DFT results

Crystal  Symmetry  Case  Functional  Volume [Å³/atom]  measured
cobalt lithium cadmium silicide Co₆Li₂CdSi₃  Cmmm  -  r2SCAN meta-GGA  11.3  -
Zr₃S₂Se₂Te₂  P3̄m1  +2% biaxial strain in the (0001) plane  BEEF-vdW  29.4  -
SrPtPb  P213  -  MACE-MPA-0 (machine-learned potential)  30.2  -
In₂Ga₂SSe₃  Pm  -  HSE06+D3  26.9  -
lanthanum nickel germanide LaNi₂Ge  Cmcm  -0.8% biaxial strain in the (001) plane  CHGNet 0.3.0 (machine-learned potential)  17.9  -
Ru-Co compound Ru₈Co  I4/mmm  -  GGA-PBEsol  13.4  -
C₂Cl₄N₃P  Cmcm  at 1.5 GPa  rVV10  17.6  -
Mn-Co-Al compound Mn₂Co₃Al  P3̄m1  -  GGA-PBEsol  11.1  -
CsNa2OCl  P4/mbm  -  GGA-PBEsol  25.3  -
barium palladium gold phosphide Ba₂Pd₄AuP₃  P4̄m2  -  GGA-PBEsol  19.3  -
carbon dioxide  P4₂/mnm  at 4 GPa  HSE06+D3  11.8  CO2 (Pa-3) at ambient pressure: volume = 14.82 Å³/atom (150 K, diffraction)
Sc₂Bi₂TeSe  P4mm  -  HSE03  26.0  -
C₄N₅S₃  P1̄  at 2 GPa  r2SCAN+D3(BJ)  12.4  C4N5S3 (P-1) at ambient pressure: volume = 13.91 Å³/atom (293 K, diffraction)
calcium tungsten manganese phosphide CaWMnP₂  I4̄m2  +1% uniaxial strain along [100]  GGA-PBEsol  16.2  -
SrAg₂SiTe₄  I222  -  B3PW91  31.7  -
Ni2CuAuS8  C2/m  -  rev-vdW-DF2  17.3  -
Au-Cu compound Au₂Cu₃  C2/m  -  GGA-PBEsol  13.8  -
NaSrHfNbO₆  F4̄3m  -  r2SCAN meta-GGA  13.1  -
MgHg₃S₂Se₂  R3m  +1% biaxial strain in the (0001) plane  r2SCAN meta-GGA  27.3  -
strontium palladium oxide SrPd₄O₈  R3̄m  -  HSE06 hybrid DFT  15.1  -
AuCu2Li  I-4m2  -  WC  13.0  -
Hf-Pt compound Hf₂Pt₃  Cmcm  -  GGA-PBEsol  17.2  -
Ag-Cu compound Ag₇Cu  P4/mmm  -1% biaxial strain in the (110) plane  GFN1-xTB (tight binding)  18.2  -
aluminum  -  -  PET-OMat-S (machine-learned potential)  16.4  volume = 16.60 Å³/atom (diffraction)